First-principles data

monoclinic YLiP₄O₁₂ in C2/c
functional: r2SCAN shifted to the HSE06 gap
n (E ∥ b, λ = 589 nm): 1.60
refractive index n at 589 nm for polarisation normal to (100): 1.61
n (E ∥ c, λ = 589 nm): 1.63

trigonal InPt₂S₃ in P-3m1
functional: r²SCAN
DOS at E_F: 0.26 per eV per atom

monoclinic Ir₂RhB₂ in P2₁/m
functional: r²SCAN
reflectance (λ = 450 nm): 49 %
reflectance (λ = 550 nm): 49 %
reflectance (λ = 633 nm): 53 %
reflectance (λ = 650 nm): 53 %

hexagonal Sn₃Y₂La₃ in P6₃/mcm
functional: r²SCAN
La-5d N(E_F) per eV per La atom: 0.65
La-4f N(E_F) per eV per La atom: 0.050
Y-4d N(E_F) per eV per Y atom: 0.75
Sn-5s N(E_F) per eV per Sn atom: 0.006
Sn-5p N(E_F) per eV per Sn atom: 0.096

Pb2RuCl8 in C2/m
functional: r2SCAN+rVV10
number of electrons in occupied 6s states per Pb atom: 2.0
centre of gravity of the occupied Pb 6s states with respect to the top of the valence band: -6.58 eV
number of electrons in occupied 6p states per Pb atom: 1.2
number of electrons in occupied 4d states per Ru atom: 6.3
centre of gravity of the occupied Ru 4d states with respect to the top of the valence band: -3.25 eV
number of electrons in occupied 3p states per Cl atom: 5.4

cubic ZrYBa₂O₆ in Fm-3m
functional: r²SCAN
bare intraband plasma frequency ħω_p: 1.88 eV
lowest-energy plasmon: 1.06 eV
energy width of the transparent range above the plasmon: 4.43 eV
solar-weighted absorptance of an optically thick sample: 83 %
daylight transmittance of a 10 nm film: 96 %
mean interband ε″ (800–2500 nm): 0.53

In2Cr3F8 in P-1
functional: r2SCAN+U+rVV10 shifted to the HSE06 gap
refractive index at 589 nm at 37° to the c axis: 1.75
589 nm refractive index along an indicatrix axis inclined at 34° to a: 1.82
refractive index at 589 nm in a direction 3° from the b axis: 2.34

hexagonal RuSrO₃ in P6₃/mmc
functional: r²SCAN
ratio of bulk modulus to shear modulus: 2.57
longitudinal sound velocity: 5.70 km/s
sound velocity v_T (shear mode): 2.88 km/s
Debye velocity: 3.23 km/s
characteristic Debye temperature Θ: 413 K
glass limit of κ_lat: 1.2 W/(m·K)
measured: RuSrO3 (Pnma): longitudinal speed of sound 6.312 km/s (polycrystal, 295 K, experimental column of Table IV), transverse speed of sound 3.08 km/s (at 97% of the theoretical density, at room temperature, by ultrasonic pulse-echo, on a sintered polycrystal), Debye temperature 413 K (polycrystal, calorimetric, T^3 term of the low-temperature specific heat)